DFT results

Compound, Space group, System, Theory, Remark, Result, lab value
CrMoB8, C2/m, -, r2SCAN+rVV10, -, density of states within about 0.2 eV of the Fermi level 0.095 states/eV per atom, -
Nb2MoN3, P-6m2, at a pressure of 4 GPa, LDA, -, density of states within about 0.2 eV of the Fermi level 0.363 states/eV per atom, -
SrYCo4C4, F222, (001) plane strained biaxially by -1%, GGA-PBE, -, density of states within about 0.2 eV of the Fermi level 0.687 states/eV per atom, -
LaPb3, Pm-3m, -, LDA+SOC, -, density of states within about 0.2 eV of the Fermi level 0.661 states/eV per atom, -
D022 TaAl3, -, -2% [110] uniaxial strain, r²SCAN, -, "density of states within about 0.2 eV of the Fermi level 0.132 states/eV per atom; energy relative to the unstrained cell 6.646 meV/atom; uniaxial stress, positive in tension -7.000 GPa", -
Pt2GeSi, Pmm2, -, PW91, -, density of states within about 0.2 eV of the Fermi level 0.538 states/eV per atom; mean Fermi velocity 5.612 10⁵ m/s, -
ordered Si0.5Sn0.5, I-4m2, -, LAK, -, density of states within about 0.2 eV of the Fermi level 0.368 states/eV per atom; mean Fermi velocity 12.76 10⁵ m/s, -
HfTaC2, P4/mmm, -, GGA-PBEsol, -, density of states within about 0.2 eV of the Fermi level 0.268 states/eV per atom; mean Fermi velocity 8.022 10⁵ m/s; shear modulus (Hill average) 217.3 GPa; Young's modulus (Hill average) 525.4 GPa; elastic constant C11 575.5 GPa; elastic constant C12 204.6 GPa, "HfTaC2 (alloy, Fm-3m): Young's modulus 549 GPa (95.7% dense)"
MnCoPdNi, Pmm2, +1% biaxial strain in the (010) plane, LDA, -, density of states within about 0.2 eV of the Fermi level 1.150 states/eV per atom; mean Fermi velocity 2.066 10⁵ m/s; spin polarisation near the Fermi level -22.96 %; largest spin moment on one atom 3.060 μB, -
CoNiAl2, P2/m, +1.5% biaxial strain in the (010) plane, GGA-PBEsol, -, "density of states within about 0.2 eV of the Fermi level 0.716 states/eV per atom; mean Fermi velocity 3.317 10⁵ m/s; spin polarisation near the Fermi level -37.86 %; largest spin moment on one atom 0.723 μB; energy relative to the unstrained cell 4.695 meV/atom; mean in-plane stress, positive in tension 4.149 GPa", -
Au, Fm-3m, -, r²SCAN, -, density of states within about 0.2 eV of the Fermi level 0.270 states/eV per atom; mean Fermi velocity 14.26 10⁵ m/s; shear modulus (Hill average) 18.31 GPa; Young's modulus (Hill average) 52.84 GPa; elastic constant C11 168.5 GPa; elastic constant C12 146.9 GPa, "shear modulus 28 GPa (fcc, 293 K), Young's modulus 78.5 GPa (fcc), C11 192.44 GPa (single crystal, 296.5 K), C12 162.98 GPa (single crystal, 296.5 K)"
MnFe4, I4/mmm, (001) plane strained biaxially by +1%, WC, doubtful, density of states within about 0.2 eV of the Fermi level 0.960 states/eV per atom; spin polarisation near the Fermi level 7.50 %; largest spin moment on one atom 2.433 μB, -
Au4InGe, R3, -, r²SCAN, -, density of states within about 0.2 eV of the Fermi level 0.340 states/eV per atom, -
Cu2NiWO6, R3, -, PBE+U, -, density of states within about 0.2 eV of the Fermi level 0.325 states/eV per atom; spin polarisation near the Fermi level -100 %; largest spin moment on one atom 1.800 μB, -
NaCuPdH4, I-4m2, -, GGA-PBE, doubtful, density of states within about 0.2 eV of the Fermi level 0.058 states/eV per atom, -
TaNbO4, Cmmm, -, GGA-PBE, -, density of states within about 0.2 eV of the Fermi level 0.463 states/eV per atom, -
Co3Cu3Cd2N2, P-4m2, (001) plane strained biaxially by +1.6%, GGA-PBE, -, "density of states within about 0.2 eV of the Fermi level 0.452 states/eV per atom; spin polarisation near the Fermi level -40.47 %; largest spin moment on one atom 1.027 μB; energy relative to the unstrained cell 4.642 meV/atom; mean in-plane stress, positive in tension 3.847 GPa", -
Co3Pt2Ni3, P-4m2, -, GGA-PBE, -, density of states within about 0.2 eV of the Fermi level 1.202 states/eV per atom; spin polarisation near the Fermi level -64.92 %; largest spin moment on one atom 1.726 μB, -
NbAl2, I4/mmm, at a pressure of 9 GPa, GGA-PBEsol, -, density of states within about 0.2 eV of the Fermi level 0.667 states/eV per atom; mean Fermi velocity 4.735 10⁵ m/s, -
Re2S3Se, -, sheet, LDA, -, density of states within about 0.2 eV of the Fermi level 0.255 states/eV per atom, -
Ag, C2/m, +2.4% biaxial strain in the (001) plane, MS2, -, density of states within about 0.2 eV of the Fermi level 0.275 states/eV per atom; mean Fermi velocity 13.92 10⁵ m/s, -
VPbS2, P63/mmc, (11-20) plane strained biaxially by -3%, GGA-PBEsol, doubtful, density of states within about 0.2 eV of the Fermi level 0.285 states/eV per atom, -
YAsSe2Te2, P-6m2, -, LDA, -, density of states within about 0.2 eV of the Fermi level 0.614 states/eV per atom, -
Cu3Pt, Pm-3m, -, r²SCAN, -, density of states within about 0.2 eV of the Fermi level 0.396 states/eV per atom, -
Ru3Pt, Imm2, -, GGA-PBE, -, density of states within about 0.2 eV of the Fermi level 1.142 states/eV per atom; mean Fermi velocity 3.724 10⁵ m/s, -
WReSe4, P-6m2, -, LDA, -, density of states within about 0.2 eV of the Fermi level 0.558 states/eV per atom, -
TiNbSi4, F222, (010) plane strained biaxially by -3.6%, GGA-PBEsol, -, density of states within about 0.2 eV of the Fermi level 0.265 states/eV per atom, -
CrCdSTe, P3m1, -, r²SCAN, -, density of states within about 0.2 eV of the Fermi level 0.390 states/eV per atom; mean Fermi velocity 3.765 10⁵ m/s; spin polarisation near the Fermi level 36.32 %; largest spin moment on one atom 3.618 μB, -
Mn3HgSTe3, P3m1, lattice parameters set to Mg3HgSTe3 values, GGA-PBEsol, doubtful, density of states within about 0.2 eV of the Fermi level 0.202 states/eV per atom; spin polarisation near the Fermi level -31.12 %, -
Ti2HfCN2, Imm2, +0.5% [100] uniaxial strain, GGA-PBE, -, density of states within about 0.2 eV of the Fermi level 0.361 states/eV per atom, -
MnGaSe2Br, P2/m, -, GGA-PBE, not the ground state, density of states within about 0.2 eV of the Fermi level 0.207 states/eV per atom; spin polarisation near the Fermi level 20.70 %; largest spin moment on one atom 4.228 μB, -
YAg3Si2, P6/mmm, -, GGA-PBE, -, density of states within about 0.2 eV of the Fermi level 0.404 states/eV per atom, -